DFT results

MgCd3Zn2S6 (space group P3m1), -0.75% uniaxial strain along [1-100]; PET-OMat-S (machine-learned potential); volume: 23.5 Å³ per atom
rock salt YN, -1.6% [110] uniaxial strain; PBE; energy relative to the unstrained cell: 3.770 meV/atom; uniaxial stress, positive in tension: -4.903 GPa
dolomite-type BaB2TiO6 (space group R-3), +1% uniaxial strain along [0001]; SevenNet-0 (machine-learned potential); energy relative to the unstrained cell: 0.244 meV/atom; uniaxial stress, positive in tension: 0.617 GPa
MgCdS2 (space group R-3m), -0.75% biaxial strain in the (0001) plane; TASK; hole mass (harmonic mean over directions): 0.776 m_e
trigonal GeSi9C2 (space group P3m1), +2.25% (0001) biaxial strain; r2SCAN; calculated band gap: 0.00 eV
monoclinic ZrTi2Mo2N5 (space group C2/m), -3% (001) biaxial strain; PBE; density of states within about 0.2 eV of the Fermi level: 0.441 states/eV per atom; energy relative to the unstrained cell: 37.06 meV/atom; mean in-plane stress, positive in tension: -19.83 GPa
WTiSi2 (space group Pmc21), +2% biaxial strain in the (001) plane; PET-OMat-S (machine-learned potential); energy relative to the unstrained cell: 9.828 meV/atom; mean in-plane stress, positive in tension: 5.484 GPa
monoclinic TaNb3S8 (space group P2/m), -0.75% (001) biaxial strain; PBE; density of states within about 0.4 eV of the Fermi level: 0.555 states/eV per atom; energy relative to the unstrained cell: 1.177 meV/atom; mean in-plane stress, positive in tension: -1.268 GPa
ilmenite CdTiO3; HSE06; calculated band gap: 4.51 eV [measured: CdTiO3 (R-3): band gap 4.03 eV (film, 174.85 nm, UV-Vis transmission)]
Na3In (space group Fm-3m), on the lattice of Na3Hg; PBEsol; lowest optical phonon at the zone centre (negative if imaginary): 90.20 cm⁻¹
InGaP2 (space group P3m1); PBEsol; lattice constant a: 3.987 Å; lattice constant c: 13.19 Å; density: 4.507 g/cm³; mean distance to the nearest neighbour: 2.419 Å; shortest distance from In to its first shell of neighbours: 2.492 Å; longest distance from In to its first shell of neighbours: 2.545 Å
SnSbCl (space group P3m1), at 2 GPa; r2SCAN+D3(BJ); volume: 28.7 Å³ per atom
rhombohedral GeSe (space group R3m); r2SCAN; calculated smallest direct gap: 0.618 eV [measured: GeSe (Pnma): smallest direct gap 1.15 eV (single crystal, room-temperature absorption)]
monoclinic InGa3P3As (space group Cm); LDA; calculated band gap: 0.58 eV
monoclinic MgZnO2 (space group Cm); vdW-DF-cx; calculated band gap: 1.89 eV [measured: Mg0.5Zn0.5O (alloy): band gap 4.5 eV (film)]
WMoSe4, nanosheet, biaxial in-plane strain ε = +2%; PET-MAD-S 1.6 (machine-learned potential) (remark: without LO-TO splitting); top optical phonon: 333 cm⁻¹
Ta2WMo2 (space group Fmmm), -1.5% biaxial strain in the (001) plane; PBEsol; volume: 16.0 Å³ per atom
tetragonal CsHg4As3 (space group P4/mmm); HSEsol; calculated band gap: 0.00 eV
SrLaAlO4 (space group I4mm); PW91 (remark: doubtful: it includes the strain energy of another functional's geometry); energy of formation: -3.18 eV per atom
h-ScN (space group P63/mmc); PET-MAD-S 1.6 (machine-learned potential); energy of formation: -2.09 eV per atom [measured: ScN (Fm-3m): formation enthalpy -284.5 kJ/mol (single crystal, 298 K)]
trigonal HfSiC2 (space group P3m1); GW (G0W0@PBE); calculated smallest direct gap: 1.653 eV
tetragonal MnCo7 (space group P4/mmm); MEAM (force field); lowest optical phonon at the zone centre (negative if imaginary): 73.21 cm⁻¹
hexagonal MnAs (space group P6_3/mmc); PBEsol; density of states within about 0.2 eV of the Fermi level: 0.725 states/eV per atom; spin polarisation near the Fermi level: -16.14 %; largest spin moment on one atom: 2.507 μB [measured: ordered moment 3.5 μB (NiAs type, powder, for Mn, 130 K, magnetic form factor extrapolated to zero scattering vector, neutron diffraction)]
Ta3ZrC4 (space group Cmmm), on the lattice of Ta3TiC4; WC; density of states within about 0.2 eV of the Fermi level: 0.293 states/eV per atom